Calculated properties

Compound & Symmetry & measured & Functional & Result \\
\hline
Sc5Co4Fe & #123 & - & r2SCAN+rVV10 & ΔE_f -0.24 eV/atom \\
MgSiN2 & R3m & MgSiN2 (Pna21): smallest direct gap 6.35 eV (film, optical transmittance) & GGA-PBEsol & calculated direct gap E_g,dir 1.555 eV \\